Computed values

With MACE-MPA-0 (machine-learned potential), we obtain for Mn₂Ag₃ in I4/mmm, tetragonal (remark: not the ground state) a bulk modulus of 91 GPa.
With optB88-vdW, we obtain for carbon dioxide phase I a mean electron effective mass of 1.83 electron masses.
Calculations on C₁₁H₁₇NO₃ in P1, triclinic (pressurized to 4 GPa) with rVV10 yield a volume of 7.0 Å³ per atom. In experiments on C11H17NO3 (P1) at ambient pressure, the volume is 8.79 Å³/atom (150 K, diffraction).
Calculations on Sc₄RhCo₂Hg in R3̄m, rhombohedral (+2.4% (0001) biaxial strain) with PBEsol+DMFT yield a calculated band gap of 0.00 eV.
With PET-MAD-S 1.6 (machine-learned potential), we obtain for Sn₅Ge₃Si₂ in Imm2, orthorhombic a lowest optical phonon at the zone centre (negative if imaginary) of 41.89 cm⁻¹.
Calculations on V₆CrGe in R3̄, rhombohedral with GGA-PBEsol yield a density of states within about 0.4 eV of the Fermi level of 0.952 states/eV per atom.
With GGA-PBEsol, we obtain for BeHg₃S₂Se₂ in R3m, rhombohedral an elastic constant C44 of 16.35 GPa, a Poisson's ratio (Hill average) of 0.367, a longitudinal speed of sound in a polycrystal of 3.373 km/s, a transverse speed of sound in a polycrystal of 1.548 km/s and an elastic Debye temperature of 179.8 K.
With GGA-PBEsol, we obtain for TaMnNi₅Rh in Pmmm, orthorhombic (uniaxial strain ε = +1.6% along [010]) a reflectance at 589 nm of 64.52 %, a refractive index at 589 nm of 4.295, an extinction coefficient at 589 nm of 4.515, a refractive index at 193 nm of 1.065 and an extinction coefficient at 193 nm of 2.150.